crystal, symmetry, case, expt., functional, ionization potential [eV]
Bi₂Sb₂Se₃Te₃, Cm, "(010) face, 6.3 Å film", -, PBE, 4.9
Y₂O₃, R3̄c, "(0001) face, 15.2 Å film", -, PBE, 3.5
CaHgF₂I₂, R3̄m, "(112̄0) face, 7.8 Å film", -, PBEsol, 6.3
GaSb, -, "(110) slab, about 9 Å thick, with Bi for the outermost Sb", -, PBEsol+D3, 3.9
rutile (TiO₂), -, "(001) face, 7.4 Å film", "ionisation energy 7.36 eV (single crystal, (001) face, photoelectron spectroscopy)", revPBE, 5.5
Li₂LuCl₅, I4/m, "(100) face, 4.0 Å film", -, RPBE, 6.4
KTlI₂, P4/mmm, "(110) face, 15.3 Å film", -, PBE, 5.3
layered alpha-LiAlO₂, -, "(112̄0) face, 8.4 Å film", -, HSE06@PBE, 7.1
alpha-CdP₂, -, "(010) face, 5.5 Å film", -, HSE06@PBE, 4.8
SnSiGe₂, C2/m, "(100) face, 20.5 Å film, hydrogen-capped", -, PBE, 4.3
Cd₂STe, R3m, "(112̄0) face, 4.4 Å film", -, rSCAN, 6.0
β-Si₃N₄, P6₃/m, "(0001) face, 7.3 Å film", -, r2SCAN+D4, 5.9